First-principles data

ScPt2Ga7 [I4/mmm] (+2.4% biaxial strain in the (110) plane) was studied in DFT-r2SCAN, where its strain normal to the (110) plane equals -2.549 %.
AuCu2Ag [P4/mmm] was studied in HSE12s, where its volume equals 15.0 Å³ per atom.
Within HSE06+D3, YLuCl2Br4 [C2] is found to have a lattice constant a of 7.097 Å, a lattice constant b of 11.96 Å, a lattice constant c of 6.973 Å, a density of 3.885 g/cm³, a mean distance to the nearest neighbour of 2.685 Å and a β of the conventional cell of 109.0 °.
Within PET-OMAD-S (machine-learned potential), orthorhombic-I ZrO2 [Pbca] (+1.6% biaxial strain in the (001) plane) is found to have a volume of 11.4 Å³ per atom. Experiment gives unstrained ZrO2 (P21/c) a volume of 11.70 Å³/atom (diffraction).
Gd2MoO6 [I-42m] was studied in mBEEF, where its hole mass (harmonic mean over directions) equals 2.302 m_e and its largest spin moment on one atom equals 6.826 μB.
TiNb6C2N5 [Imm2] was studied in DFT-r2SCAN, where its density equals 7.728 g/cm³, its mean distance to the nearest neighbour equals 2.182 Å, its lattice constant a equals 3.119 Å, its lattice constant b equals 4.399 Å, its lattice constant c equals 21.91 Å and its mean distance from the Ti site to its 6 nearest neighbours equals 2.168 Å.
Cd2Al2Se3Te2 [P-3m1] was studied in PET-OMAD-S+D3(BJ) (machine-learned potential), where its volume equals 25.5 Å³ per atom.
In3Ga2BP6 [P3m1] was studied in PET-OMAD-S (machine-learned potential), where its volume equals 21.2 Å³ per atom.